DFT results

Task: estimate the r2SCAN meta-GGA result for a 2D form of SnCaO₂ (+1.6% in-plane biaxial strain).
Answer: electron affinity 1.8 eV

Q: What does DFT (PBE) give for InGaP2 [P3m1]?
A: The hole mass (harmonic mean over directions) is 0.172 m_e.

Q: What does optB88-vdW give for ZrHfS₂Se₂ [No. 164] (remark: doubtful: the gap is so narrow that the bands may be crossed or inverted)?
A: The calculated smallest direct gap is 0.979 eV.

Q: What does DFT (PBE) give for MnMg₇As₄ [No. 111] (under 1 GPa)?
A: The lattice constant a is 6.208 Å, the lattice constant c is 7.036 Å, the density is 3.214 g/cm³, the mean distance to the nearest neighbour is 2.625 Å, the shortest distance from Mn to its first shell of neighbours is 2.473 Å and the longest distance from Mn to its first shell of neighbours is 2.473 Å.

Task: estimate the r2SCAN meta-GGA result for Ag3CuIn8 [C222] (-4.5% biaxial strain in the (001) plane, other dimensions held) (remark: doubtful).
Answer: density of states within about 0.4 eV of the Fermi level 0.278 states/eV per atom and energy relative to the unstrained cell 54.97 meV/atom

Q: What does DFT (PBEsol) give for CdHgZn2S4 [P1] (Cm order with 46% unlike pairs)?
A: The volume is 22 Å³ per atom.

Task: estimate the PET-OMat-S (machine-learned potential) result for ScNbSn4 [I422].
Answer: shear modulus (Hill average) 31.68 GPa, Young's modulus (Hill average) 81.10 GPa, elastic constant C11 101.1 GPa, elastic constant C12 65.20 GPa, elastic constant C13 25.39 GPa and elastic constant C33 120.6 GPa

Measurements on Mn3TeO6 (R-3) find an optical gap of 2.6 eV (from a plot for an indirect gap, at room temperature, by diffuse reflectance, on a powder).
Q: What does r2SCAN meta-GGA give for Mn3TeO6 [R-3] (-2.25% biaxial strain in the (11-20) plane) (remark: not the ground state; doubtful)?
A: The calculated band gap is 0.6 eV.

Q: What does DFT (PBEsol) give for PbSi₃C₂Ge₂ [No. 156]?
A: The volume is 16 Å³ per atom.

Measurements on NaBr (Fm-3m) find a volume of 26.64 Å³/atom (diffraction).
Task: estimate the rev-vdW-DF2 result for rock-salt NaBr [Fm-3m].
Answer: volume 27 Å³ per atom

Task: estimate the PBE+U result for VInBa₂O₆ [No. 164].
Answer: volume 14 Å³ per atom

Task: estimate the DFT (PBEsol) result for AlGa₂N₃ [No. 186].
Answer: density 5.213 g/cm³, mean distance to the nearest neighbour 1.919 Å, lattice constant a 3.158 Å and lattice constant c 15.38 Å

Task: estimate the DFT (PBEsol) result for L12 Al₃Lu [No. 221] (under biaxial strain of +2% in the (001) plane) (remark: doubtful).
Answer: mean Fermi velocity 6.833 10⁵ m/s

Q: What does revPBE give for a 2D form of MoWSe₄?
A: The calculated smallest direct gap is 1.562 eV.

In the lab, ZrBaO3 (Pm-3m) at ambient pressure shows a density of 6.26 g/cm³ (pycnometry). In the lab, ZrBaO3 (cubic perovskite, Pm-3m) at ambient pressure shows a = 4.193 Å.
Task: estimate the DFT (PBE) result for cubic ZrBaO₃ (under 4.5 GPa).
Answer: lattice constant a 4.189 Å, density 6.249 g/cm³, mean distance to the nearest neighbour 2.268 Å, shortest distance from Ba to its first shell of neighbours 2.962 Å, longest distance from Ba to its first shell of neighbours 2.962 Å and change in volume -2.782 %

Task: estimate the SevenNet-0 (machine-learned potential) result for HfSiC₂ [No. 186] (remark: without LO-TO splitting).
Answer: highest zone-center phonon 794 cm⁻¹

Task: estimate the DFT (PBE) result for Ir₂Co [No. 164] (under biaxial strain of +3% in the (0001) plane).
Answer: magnetic moment 0.6 μB per atom

Q: What does WC give for Hf2ZrCN [R3m] (-1.5% biaxial strain in the (0001) plane)?
A: The calculated band gap is 0.0 eV.

Task: estimate the DFT (PBE) result for GaRe₃ [No. 63] (under 6 GPa).
Answer: volume 15 Å³ per atom

Task: estimate the HSE06 hybrid DFT result for Sc3InO6 [R3].
Answer: calculated smallest direct gap 5.426 eV

Q: What does SevenNet-l3i5+D3(BJ) (machine-learned potential) give for Ga5P2As2Sb [Imm2]?
A: The elastic Debye temperature is 286.8 K.

Q: What does DFT (PBEsol) give for AlInYN₃ [No. 44]?
A: The volume is 12 Å³ per atom.

Task: estimate the PET-OMAD-S (machine-learned potential) result for HgPd₂Ti [No. 225].
Answer: volume 16 Å³ per atom

Measurements on GaLiO2 (orthorhombic, class 2mm, Pna21) find a density of 4.19 g/cm³.
Task: estimate the DFT (PBEsol) result for GaLiO₂ [No. 141].
Answer: density 5.171 g/cm³, mean distance to the nearest neighbour 1.970 Å, lattice constant a 4.047 Å, lattice constant c 8.522 Å and mean distance from the Ga site to its 6 nearest neighbours 2.004 Å

As measured, ZrSi (Cmcm) has a volume of 17.49 Å³/atom (diffraction).
Q: What does MACE-MPA-0 (machine-learned potential) give for ZrSi [No. 63] (remark: doubtful: it relaxed to a cell whose proportions differ from the given one's by over 8%)?
A: The volume is 20 Å³ per atom.

Task: estimate the r2SCAN meta-GGA result for Al₂CuAg [No. 123].
Answer: density of states within about 0.2 eV of the Fermi level 0.333 states/eV per atom and mean Fermi velocity 9.220 10⁵ m/s

In the lab, MgO (periclase, Fm-3m) shows a transverse speed of sound of 6.05 km/s (298 K, isotropic aggregate (VRH)). In the lab, unstrained MgO (Fm-3m) shows a Poisson's ratio of 0.173 (isotropic-solid value) and a longitudinal speed of sound of 9.71 km/s (298 K). In the lab, unstrained MgO (periclase, Fm-3m) shows a Debye temperature of 940 K (approximate value).
Q: What does DFT (PBEsol) give for wurtzite MgO [No. 186] (with the lattice vectors of ZnO)?
A: The elastic constant C33 is 175.4 GPa, the elastic constant C44 is 48.90 GPa, the Poisson's ratio (Hill average) is 0.326, the longitudinal speed of sound in a polycrystal is 8.198 km/s, the transverse speed of sound in a polycrystal is 4.168 km/s and the elastic Debye temperature is 609.8 K.

Q: What does DFT (PBEsol) give for Ba₂OS [No. 166] (under biaxial strain of +1% in the (0001) plane)?
A: The volume is 26 Å³ per atom.

Q: What does DFT (PBEsol) give for NiCo₂Ti₂Si₄ [No. 156] (under biaxial strain of -0.75% in the (112̄0) plane)?
A: The volume is 14 Å³ per atom.

Q: What does DFT (PBEsol) give for Ni₂Pd [No. 164] (+2% uniaxial deformation along [0001], cell otherwise fixed)?
A: The calculated band gap is 0.0 eV.

Task: estimate the DFT (PBEsol) result for SrLaFe2O6 [P4/mmm] (+1% uniaxial strain along [001]).
Answer: density of states within about 0.2 eV of the Fermi level 0.306 states/eV per atom, spin polarisation near the Fermi level -46.76 %, largest spin moment on one atom 2.682 μB, energy relative to the unstrained cell 0.763 meV/atom and uniaxial stress, positive in tension 2.434 GPa

Task: estimate the DFT (PBE) result for PbSrCs₂Cl₆ [No. 123] (with the lattice vectors of Cs₂BaPbCl₆).
Answer: mean distance to the nearest neighbour 3.187 Å and mean distance from the Sr site to its 6 nearest neighbours 2.952 Å